First-principles data

## ordered Ta0.5Nb0.5Al3 (space group Cmmm, orthorhombic)
vdW-DF-cx results
density of states within about 0.4 eV of the Fermi level: 0.170 states/eV per atom
highest zone-centre vibration of the computed cell: 398.5 cm⁻¹
energy of mixing from TaAl3 and NbAl3 in the I4/mmm structure: -1.058 meV/atom

## alpha-cesium chloride
DFT-PBE results
bulk modulus: 14 GPa
observed: bulk modulus = 18 GPa (static compression)

## CsCl-type RuSi (space group Pm-3m)
vdW-DF-cx results
density of states within about 0.2 eV of the Fermi level: 0.119 states/eV per atom
Drude plasma energy (mean over directions): 5.632 eV
resistivity times mean free path, ρλ (mean over directions): 17.63 10⁻¹⁶ Ω m²

## Bi2Mg2Ca (space group P-3m1, trigonal)
PET-OMAD-S (machine-learned potential) results
volume: 29.4 Å³ per atom
observed: volume = 29.57 Å³/atom (173 K, diffraction)